First-principles data

| Compound | Space group | System | Functional | Remark | Average volume per atom [Å³ per atom] | measured |
|---|---|---|---|---|---|---|
| HfSi2O6 | C2 | - | GGA-PBE | - | 15 | - |
| NaPb | P4/mmm, No. 123 | - | GGA-PBEsol | - | 27 | NaPb (I41/acd): volume 31.04 Å³/atom (diffraction) |
| Eu2AgCuP2 | P-6m2, No. 187 | - | MACE-MPA-0 (machine-learned potential) | - | 21 | - |
| La2Pt3Pd3 | P-4m2, No. 115 | biaxially strained by +1% in the (100) plane | GGA-PBEsol | - | 18 | - |
| K2WO4 | C2/m, No. 12 | pressurized to 12 GPa | GGA-PBEsol | - | 14 | K2WO4 (C2/m) at ambient pressure: volume 18.36 Å³/atom (diffraction) |
| BaSrZrTiO6 | P42/m, No. 84 | - | SevenNet-0+D3(BJ) (machine-learned potential) | - | 14 | - |
| Cs2Sc2Co2O7 | C2/m, No. 12 | - | PBE+U | - | 23 | - |
| Y6ScInN8 | R-3m, No. 166 | - | PET-OMAD-S (machine-learned potential) | - | 14 | - |
| InGaCdO4 | R3m, No. 160 | - | DFT-LDA | - | 13 | - |
| Zr3MoN4 | Cmmm, No. 65 | - | MACE-MPA-0 (machine-learned potential) | - | 12 | - |
| Pb2SeTe | R-3m | - | GGA-PBE | - | 33 | - |
| SrMgFeH6 | F-43m, No. 216 | - | GGA-PBEsol | - | 9 | - |
| Sn2Si3CGe4 | R3m, No. 160 | - | GGA-PBE | - | 22 | - |
| GeSi2P4 | P21/m, No. 11 | - | GGA-PBEsol | - | 22 | - |
| L12 TaIr3 | Pm-3m | - | GGA-PBE | - | 15 | volume 14.70 Å³/atom (diffraction) |
| SnGe5N8 | Pm, No. 6 | biaxially strained by +1.2% in the (001) plane | PET-OMat-S (machine-learned potential) | - | 14 | - |
| CdCl2-type NiCl2 | R-3m, No. 166 | - | rVV10 | - | 20 | volume 20.31 Å³/atom (diffraction) |
| MgZn3O4 | Cm, No. 8 | biaxially strained by +1.2% in the (100) plane | r²SCAN | - | 12 | - |
| Fe5Ni | C2/m | +1.2% uniaxial strain along [010] | PET-OMat-S (machine-learned potential) | - | 12 | - |
| NbW3S8 | Pmm2 | - | GFN1-xTB (tight binding) | - | 17 | - |
| CuGaSSe | Aem2, No. 39 | - | GGA-PBE | - | 21 | - |
| Ti4NiCu3Al4 | Pm | +0.75% biaxial strain in the (001) plane | GGA-PBE | - | 15 | - |
| Al2SnO5 | P-1 | +1.6% biaxial strain in the (001) plane | SevenNet-l3i5 (machine-learned potential) | - | 11 | - |
| FeCo6Pt7 | P4/mmm, No. 123 | biaxially strained by -0.5% in the (001) plane | GGA-PBE | - | 14 | - |
| Sr2RuNbO6 | I4/m | +2.25% biaxial strain in the (001) plane | MACE-MPA-0 (machine-learned potential) | - | 13 | - |
| AlB7N8 | P-6m2, No. 187 | - | PBE+D3(BJ) | - | 10 | - |
| Ag2TaNbO6 | P4/mmm | - | SevenNet-0 (machine-learned potential) | - | 13 | - |
| Mg2HfSnO6 | P4/mmm, No. 123 | - | GGA-PBEsol | - | 13 | - |
| Ge7Si3 | R3m, No. 160 | pressurized to 0.5 GPa | GGA-PBE | - | 23 | - |
| L10 PdZn | - | ε_[100] = +2%, uniaxial | GGA-PBEsol | - | 14 | unstrained PdZn (P4/mmm): volume 14.06 Å³/atom (diffraction) |
| rock salt LaAs | Fm-3m, No. 225 | - | GGA-PBEsol | - | 29 | volume 28.72 Å³/atom (diffraction) |
| BaPbTi2O6 | Pmm2, No. 25 | ε_[001] = -2%, uniaxial | SevenNet-0 (machine-learned potential) | doubtful: it relaxed to a cell whose proportions differ from the given one's by over 8% | 14 | - |